Calculated properties

Formula, Space group, System, Method, Remark, Result, measured
NaMnBi, P4/nmm, "neutral H interstitial, 24-atom cell", DFT (LDA), doubtful, net spin moment of the cell 0.069 μB; largest spin moment on one atom 3.500 μB, -
Mg3HfTi2N6, C2/m, -, DFT-PBEsol, -, formation energy -1.5 eV/atom, -
Y3Ge2Si2, P-1, -, DFT-PBEsol, -, volume 21 Å³/atom, -
monoclinic ordered Mg0.4Cd0.6Se0.3S0.1Te0.6, C2, -, DFT-r2SCAN, -, mean electron effective mass 0.17 m_e, -
triclinic As5P3, P1, -, DFT-PBEsol, doubtful: it includes the strain energy of another functional's geometry, energy of mixing from P and As in the Cmce structure 38.58 meV/atom, -
tetragonal zirconium monosulfide, P4/nmm, -, PET-OMAD-S (machine-learned potential), -, volume 17 Å³/atom, volume = 19.88 Å³/atom (diffraction)
rhombohedral ordered Mg0.25Zn0.75Se0.25Te0.75, R3m, -, mBJ, -, calculated widest gap near the Fermi level 2.548 eV; calculated gap between filled and empty levels 2.548 eV, -
monoclinic NbV2Mo3Si2, C2, -, r2SCAN+D3(BJ), -, density of states within about 0.4 eV of the Fermi level 0.451 states/eV per atom; energy of mixing from V3Mo3Si2 and Nb3Mo3Si2 in the R32 structure 27.33 meV/atom, -
Ta4W5, P-3m1, "(10-10) surface, 15.7 Å film", SOGGA, -, density of states within about 0.2 eV of the Fermi level 0.831 states/eV per atom, -
orthorhombic CoAl2TeO8, Cmmm, -, DFT-PBEsol, without LO-TO splitting, highest zone-center phonon frequency 806 cm-1, -
monoclinic Li2MgZrSeS3, Pm, -, DFT-PBEsol, -, density 3.512 g/cm³; mean distance to the nearest neighbour 2.559 Å; lattice constant a 6.386 Å; lattice constant b 3.712 Å; lattice constant c 6.430 Å; β of the conventional cell 109.1 °, -
monoclinic MgNi2O4, C2/m, "nickel-site zinc (site 1 of 3), on 1 of 8 sublattice sites", r2SCAN+rVV10, -, spin polarisation near the Fermi level 93.93 %; net spin moment of the cell 6 μB; largest spin moment on one atom 0.890 μB, -